DFT results

When rhombohedral Bi2RuFeO6 (space group R3) is calculated with PBEsol (remark: doubtful: it includes the strain energy of another functional's geometry), the formation energy is -1.15 eV per atom.
When orthorhombic Ba2FeNbO6 (space group Amm2) (spin-polarized, FM) is calculated with HSE06, the largest spin moment on one atom is 4.046 μB.
When monoclinic HfPtSe4 (space group P2/m) ((100)-plane biaxial strain: +0.8%) is calculated with PBE+D3(BJ), the lattice constant a is 5.836 Å, the lattice constant b is 3.772 Å, the lattice constant c is 6.159 Å, the density is 8.448 g/cm³, the mean distance to the nearest neighbour is 2.578 Å and the shortest distance from Pt to its first shell of neighbours is 2.549 Å.
We ran r²SCAN on rocksalt CsCl (remark: without LO-TO splitting) and found that its highest zone-center phonon frequency is 102 cm⁻¹. In experiments on CsCl (Pm-3m), the highest zone-centre phonon is 101 cm⁻¹ (film, far-infrared transmission).
We ran PBE+D3(BJ) on 2H-SnS2 (space group P-3m1) (remark: without LO-TO splitting) and found that its highest zone-center phonon frequency is 333 cm⁻¹. In the lab, SnS2 (P-3m1) shows a highest zone-centre phonon of 339 cm⁻¹ (single crystal, room-temperature far-infrared reflectivity).
When cubic BaZrO3 (space group Pm-3m) (+2% biaxial strain in the (111) plane, other dimensions held) is calculated with PBE, the mean distance to the nearest neighbour is 2.314 Å, the shortest distance from Zr to its first shell of neighbours is 2.140 Å and the longest distance from Zr to its first shell of neighbours is 2.140 Å.
We ran PBEsol on rhombohedral MnFeCo3Ni3 (space group R-3m) ((0001) plane strained biaxially by +1.5%, remaining dimensions unchanged) and found that its mean distance to the nearest neighbour is 2.491 Å, its shortest distance from Co to its first shell of neighbours is 2.491 Å and its longest distance from Co to its first shell of neighbours is 2.500 Å.
We ran AM05 on a two-dimensional structure of GaSbBr6 and found that its ionization potential is 6.43 eV.